DFT results

VOBr, free-standing 2D crystal
functional: DFT (PBEsol)
density of states N(E) averaged over approximately E_F ± 0.2 eV: 0.791 states/eV per atom
spin polarization near E_F: 99.63 %

ordered Sc0.6Ga0.2Al0.2N (I4mm, tetragonal), ε_biax = -0.75% in the (001) plane
functional: r2SCAN meta-GGA
electron effective mass: 0.27 mₑ

HfW (Cmmm, orthorhombic)
functional: DFT (PBE)
polycrystalline transverse sound velocity: 1.919 km s⁻¹
θ_D from the mean sound velocity: 243.4 K

ordered InP0.5As0.5 (R3m, rhombohedral)
functional: DFT (PBEsol)
remark: doubtful: the gap is so narrow that the bands may be crossed or inverted
computed direct gap E_g,dir: 0.037 eV

Mn3GaN (Pm-3m, cubic)
functional: SCAN
remark: doubtful
formation enthalpy: -0.33 eV/atom

MgBeSe2 (R-3m, rhombohedral)
functional: DFT (PBEsol)
lowest ω_opt(Γ) (< 0 if imaginary): 79.51 1/cm

NbW2ReS8 (Pmm2)
functional: r2SCAN+D3(BJ)
volume: 18.0 Å^3/atom

TaNbC2 (P4/mmm), -0.75% uniaxial strain along [110]
functional: DFT (PBEsol)
lowest ω_opt(Γ) (< 0 if imaginary): 179.5 1/cm

HfO2 (Pca21, orthorhombic), ε_biax = -2% in the (001) plane
functional: DFT (PBE)
volume: 10.9 Å^3/atom
observed: unstrained HfO2 (P21/c): volume 11.53 Å³/atom (diffraction)

YLuAl2O6 (P-3m1, trigonal), ε_biax = +0.8% in the (10-10) plane
functional: DFT (PBE)
lattice parameter c: 11.61 Å
crystal density: 5.774 g/cm^3
average nearest-neighbor distance: 1.948 Å
shortest center-to-vertex distance in the Y coordination polyhedron: 2.255 Å
d_max from Y to its first coordination shell: 2.264 Å
lattice strain perpendicular to the (10-10) planes: -0.793 %

InB7N8 (Pmm2, orthorhombic)
functional: PBE+D3(BJ)
volume: 10.3 Å^3/atom

B2 TaRu (Pm-3m, cubic)
functional: r2SCAN meta-GGA
density of states N(E) averaged over approximately E_F ± 0.2 eV: 1.518 states/eV per atom
Fermi-surface average of v_F: 3.471 10⁵ m/s

tetragonal AgI
functional: vdW-DF
relative total energy (P63mc phase taken as zero): 1.17 meV/atom

V3Al2N (P4132, cubic)
functional: PET-OMat-S (machine-learned potential)
Hill-averaged shear modulus G_H: 115.6 GPa
Young's modulus (Voigt–Reuss–Hill average): 287.4 GPa
elastic modulus C11: 319.4 GPa
elastic modulus C12: 119.6 GPa
elastic modulus C44: 127.5 GPa
ν_VRH: 0.243

ordered Ta0.5Nb0.5As0.5P0.5 (Imm2, orthorhombic)
functional: DFT (PBE)
d_max from As to its first coordination shell: 2.624 Å

LuO2 (P4/nmm, tetragonal)
functional: DFT (PBE)
remark: doubtful: it includes the strain energy of another functional's geometry
formation enthalpy: -2.63 eV/atom